Simulation summary

Gd2Ni3B6 in Cmmm
functional: r2SCAN
maximum on-site magnetic moment: 6.99 μ_B
μ_0M_s: 1.48 T
absolute value of the spin polarization at E_F: 31 %
E(lowest non-FM order) − E(FM): 12 meV per magnetic atom

CoMnO2 in Fd-3m
functional: r2SCAN+U
maximum on-site magnetic moment: 4.22 μ_B
μ_0M_s: 0.00 T

MgNiO2 in P4/mmm
functional: r2SCAN+U
maximum on-site magnetic moment: 1.65 μ_B
μ_0M_s: 0.00 T
E(lowest non-FM order) − E(FM): -129 meV per magnetic atom

TaMoO4 in I41md
functional: r2SCAN+U
maximum on-site magnetic moment: 1.69 μ_B
μ_0M_s: 0.00 T
E(lowest non-FM order) − E(FM): -9.1 meV per magnetic atom

RbNaNiO3 in C2/c
functional: r2SCAN
maximum on-site magnetic moment: 1.10 μ_B
μ_0M_s: 0.00 T
E(lowest non-FM order) − E(FM): -25 meV per magnetic atom

Cs2NaCmCl6 in Fm-3m
functional: r2SCAN
remark: the magnetic order is undecided
maximum on-site magnetic moment: 6.66 μ_B
μ_0M_s: 0.25 T
E(lowest non-FM order) − E(FM): 0.0 meV per magnetic atom

KFeBO4 in P21/c
functional: r2SCAN+U
maximum on-site magnetic moment: 3.74 μ_B
μ_0M_s: 0.00 T
E(lowest non-FM order) − E(FM): -31 meV per magnetic atom

CuMn2F6 in P-1
functional: r2SCAN+U
maximum on-site magnetic moment: 4.22 μ_B
μ_0M_s: 1.00 T
E(lowest non-FM order) − E(FM): -34 meV per magnetic atom

Ba2SmReO6 in Fm-3m
functional: PBE
remark: 4f moments left out
maximum on-site magnetic moment: 0.73 μ_B
μ_0M_s: 0.00 T
absolute value of the spin polarization at E_F: 0.0 %
E(lowest non-FM order) − E(FM): -92 meV per magnetic atom

vacancy-ordered double perovskite cesium hexachlororuthenate(IV)
functional: PBE
maximum on-site magnetic moment: 1.27 μ_B
μ_0M_s: 0.08 T
absolute value of the spin polarization at E_F: 100 %
E(lowest non-FM order) − E(FM): 11 meV per magnetic atom

antiperovskite Mn3PtN in Pm-3m
functional: PBE
maximum on-site magnetic moment: 2.73 μ_B
μ_0M_s: 0.00 T
absolute value of the spin polarization at E_F: 0.0 %
E(lowest non-FM order) − E(FM): -190 meV per magnetic atom

Cs5GdSe4 in P-4m2
functional: PBE
maximum on-site magnetic moment: 6.93 μ_B
μ_0M_s: 0.16 T
E(lowest non-FM order) − E(FM): 0.0 meV per magnetic atom

CoRe2O8 in C2/m
functional: r2SCAN+rVV10
maximum on-site magnetic moment: 2.57 μ_B
μ_0M_s: 0.00 T
measured: CoRe2O8 (P-3m1): saturation moment per atom 0.1818 μB (powder, 2 K, VSM M-H curve to 9 T)

Dy2CuGe4O12 in P-1
functional: r2SCAN
remark: 4f moments left out; the magnetic order is undecided
maximum on-site magnetic moment: 0.71 μ_B
μ_0M_s: 0.05 T
E(lowest non-FM order) − E(FM): 0.0 meV per magnetic atom

KCrFeP2 in P4/nmm
functional: r2SCAN
maximum on-site magnetic moment: 2.52 μ_B
μ_0M_s: 0.00 T
absolute value of the spin polarization at E_F: 0.0 %
E(lowest non-FM order) − E(FM): -131.8 meV per magnetic atom

CsMnVO4 in R-3m
functional: r2SCAN+U
maximum on-site magnetic moment: 3.92 μ_B
μ_0M_s: 0.00 T
E(lowest non-FM order) − E(FM): -24 meV per magnetic atom

CoMnSi2N4 in I-4
functional: r2SCAN
maximum on-site magnetic moment: 3.73 μ_B
μ_0M_s: 0.28 T
E(lowest non-FM order) − E(FM): -302 meV per magnetic atom

KLiNiSe2 in I-4m2
functional: r2SCAN+rVV10
maximum on-site magnetic moment: 1.30 μ_B
μ_0M_s: 0.00 T
absolute value of the spin polarization at E_F: 0.0 %
E(lowest non-FM order) − E(FM): -20 meV per magnetic atom

ScWO4 in Pnc2
functional: r2SCAN+U
maximum on-site magnetic moment: 0.39 μ_B
μ_0M_s: 0.00 T
E(lowest non-FM order) − E(FM): -5 meV per magnetic atom

EuSi3 in I-4m2
functional: r2SCAN
maximum on-site magnetic moment: 6.74 μ_B
μ_0M_s: 0.00 T
absolute value of the spin polarization at E_F: 0.0 %
E(lowest non-FM order) − E(FM): -1 meV per magnetic atom

Tl3FeO6 in Ia-3
functional: r2SCAN
maximum on-site magnetic moment: 3.92 μ_B
μ_0M_s: 0.00 T
E(lowest non-FM order) − E(FM): -49 meV per magnetic atom

LiFeCoGe in F-43m
functional: PBE
maximum on-site magnetic moment: 2.80 μ_B
μ_0M_s: 0.97 T
absolute value of the spin polarization at E_F: 2 %
E(lowest non-FM order) − E(FM): 96 meV per magnetic atom

NaCuFe2Se4 in Cm
functional: r2SCAN+rVV10
maximum on-site magnetic moment: 3.39 μ_B
μ_0M_s: 0.00 T
E(lowest non-FM order) − E(FM): -398 meV per magnetic atom

MgCo2P2 in I4/mmm
functional: r2SCAN
maximum on-site magnetic moment: 0.58 μ_B
μ_0M_s: 0.19 T
absolute value of the spin polarization at E_F: 29 %
E(lowest non-FM order) − E(FM): 0.8 meV per magnetic atom